Simulation summary

At the HSE03 level, a two-dimensional crystal of GaSbS3 shows a theoretical band gap of 1.24 eV.

According to r²SCAN+D3(BJ)-ATM, Sn7Si (space group P3m1) (+0.75% biaxial strain in the (10-10) plane) has a theoretical band gap of 0.00 eV.

According to DFT (PBE), In2GaSbAs2 (space group P3m1) (+0.8% uniaxial strain along [0001]) has a theoretical band gap of 0.00 eV.

At the HSE06@PBE level, Pb2GaSbO6 (space group P4/mmm) shows a theoretical band gap of 1.85 eV.

According to GW (G₀W₀@PBE), ordered Sc0.5Ga0.5N (space group P3m1) has a theoretical band gap of 2.89 eV.

According to HSE06 hybrid DFT, Li2NiH4 (space group I4/mmm) (with the lattice vectors of Li2PdH4) has a theoretical band gap of 2.02 eV.

According to HSE06 hybrid DFT, Zn3Pb5O8 (space group P4mm) (with the lattice vectors of Zn3Sn5O8) has a theoretical band gap of 1.73 eV.

According to HSE06@PBE, ferroelectric orthorhombic zirconia (+2.4% [100] uniaxial strain, lateral dimensions fixed) has a theoretical band gap of 5.90 eV. When unstrained ZrO2 (P21/c) is measured, the band gap is 5.5 eV.

At the DFT-LDA level, ordered Hf0.5Ti0.5O2 (space group P2_1) shows a theoretical band gap of 2.47 eV. As measured, Hf0.5Ti0.5O2 (orthorhombic, Pbcn) has an optical gap of 3.42 eV (film, annealed, indirect allowed transition, XPS Hf:Ti 0.38:0.62, optical absorption).

At the DFT (PBE) level, HfRuTi2O8 (space group P422) (with the lattice vectors of HfGeTi2O8) (remark: doubtful: the gap is so narrow that the bands may be crossed or inverted) shows a theoretical band gap of 0.08 eV.

According to HSE06 hybrid DFT, ordered W0.5Mo0.5SeTe (space group P-6m2) has a theoretical band gap of 0.89 eV.

According to HSE06 hybrid DFT, YAlO3 (yttrium orthoaluminate) (space group R32) (at 6 GPa) has a theoretical band gap of 6.01 eV.

At the HSE06@PBE level, rock-salt RbCl (space group Fm-3m) shows a theoretical band gap of 6.33 eV. Experimentally, it has a band gap of 8.2 eV (NaCl type).

At the HSE06 hybrid DFT level, HfPbSi4N8 (space group Pm) (with the lattice vectors of HfGeSi4N8) shows a theoretical band gap of 2.50 eV.

At the B3LYP level, CsSnIBr2 (space group P4/mmm) (-1% uniaxial strain along [110]) shows a theoretical band gap of 1.48 eV. Experiment gives unstrained CsSnIBr2 (alloy, Pm-3m) a band gap of 1.65 eV (optical absorption onset).

According to GW (G₀W₀@PBE), ordered W0.5Mo0.5SSe (space group Pm) (uniaxial strain ∥ [100]: +4.5%) has a theoretical band gap of 1.19 eV. Experimentally, W0.5Mo0.5SSe (alloy, P63/mmc) has an optical gap of 1.74 eV (nanostructure, UV-Vis absorbance).

According to LAK, a two-dimensional crystal of ordered AlTe0.25Se0.25S0.5 has a theoretical band gap of 2.08 eV.

According to HSE06@PBE, InGaS2 (space group P-6m2) (-1.5% uniaxial strain along [0001]) has a theoretical band gap of 1.71 eV.

At the DFT (PBEsol) level, rock-salt GaN (space group Fm-3m) shows a theoretical band gap of 0.52 eV. In the lab, GaN (wurtzite, P63mc) shows a band gap of 3.4 eV (at Γ).

At the HSE06@PBE level, cristobalite-type BPO4 (space group I-4) (+2.25% biaxial strain in the (001) plane) shows a theoretical band gap of 9.44 eV.

According to GW (G₀W₀@PBEsol), Sc2Ge2Se5 (space group P-3m1) has a theoretical band gap of 1.07 eV.

At the HSE06@PBE level, LaBiAl2O6 (space group P4/mmm) shows a theoretical band gap of 4.34 eV.

According to DFT (PBEsol), Cr2MnSb3 (space group P-3m1) (-0.5% isotropic strain within the (0001) plane) has a theoretical band gap of 0.00 eV.

According to PBE+rVV10L, Ru (ruthenium) (space group Fm-3m) has a theoretical band gap of 0.00 eV. Experimentally, Ru (P63/mmc) has a band gap of 0 eV (a metal, no gap).

At the r²SCANh level, ZrSi2GeO8 (space group P-1) (at 12 GPa) shows a theoretical band gap of 4.40 eV.

According to SCAN, Ag2CoAl (space group P3m1) (at 2.5 GPa) has a theoretical band gap of 0.00 eV.

According to HSE06@PBE, Mg2SnO4 (magnesium orthostannate) (space group Pbam) has a theoretical band gap of 4.33 eV.

According to r²SCAN+SOC, a sheet of PbF4 has a theoretical band gap of 3.52 eV.

According to GW (G₀W₀@PBE), 2H-tin disulfide (space group P-3m1) (-1% isotropic strain within the (0001) plane) has a theoretical band gap of 2.18 eV. In experiments on unstrained SnS2 (P-3m1), the band gap is 2.29 eV (300 K, piezoreflectance).

At the HSE06 hybrid DFT level, a two-dimensional crystal of C (carbon) (strained +2% along both in-plane axes) shows a theoretical band gap of 0.00 eV.

At the PBE+D3 level, Ga4SbAs2P (space group P-42m) (on the lattice of Al4SbAs2P) shows a theoretical band gap of 0.00 eV.

According to DFT-LDA, SnMgO2 (space group P2_1/m) has a theoretical band gap of 1.70 eV.